Simulation summary

Crystal; Space group; Case; measured; Method; Remark; Result
Ba2ScCAs; P-6m2; -; -; PET-OMat-S (machine-learned potential); -; E_form -0.06 eV/atom
In3Na5O4; Pmm2; Pb substituting for In (3-fold site), 11.1% Pb; -; GGA-PBE; -; electronic density of states near the Fermi level (within about 0.4 eV) 0.105 states/eV per atom
GeN₂OSi; P2₁; -; -; GGA-PBEsol; -; "a 5.372 Å; unit cell dimension b 4.988 Å; c 5.389 Å; ∠(a, c) of the conventional cell 116.7 degrees"
Al3GaP4; P-43m; -; -; GW (G₀W₀@PBE); -; calculated bandgap energy 2.20 eV
ordered AlP₀.₄As₀.₄Sb₀.₂(010) surface; Imm2; t_film = 4.0 Å; -; HSE; -; conduction band minimum below the vacuum level 3.32 eV
ordered Sc₀.₆In₀.₄N(100) surface; C2/m; t_film = 18.6 Å; -; GGA-PBEsol; -; conduction band minimum below the vacuum level 3.56 eV
zinc-blende gallium arsenide(110) surface; -; t_film = 6.1 Å; ionisation energy = 5.56 eV (single crystal, (110) face, cleaved surface, photoelectric yield); GGA-PBE; -; VBM depth below vacuum 5.02 eV
BaCaBi2S4F2; -; sheet; -; r²SCAN; doubtful: the cell and its end members may not have kept one structure; mixing energy relative to isostructural CaBiS₂F and BaBiS₂F sheets 13.59 meV per atom
I₂InP₂V; P-6m2; substitutional chlorine on the iodine site, 1-in-8 replacement; -; PBE+D3(BJ); -; energy of substitution -0.55 eV
Zn4S3Te; Amm2; -; -; PET-MAD-S 1.6 (machine-learned potential); -; E_form -0.85 eV/atom
titanium dioxide; Pnma; -; TiO2 (P42/mnm): volume = 10.41 Å³/atom (diffraction); r²SCAN; -; mean atomic volume 16.6 Å3/atom
Mo3Se4; R-3m; sheet, 1 layer; -; PET-OMat-S (machine-learned potential); doubtful: it includes the strain energy of another functional's geometry; E_form -0.17 eV/atom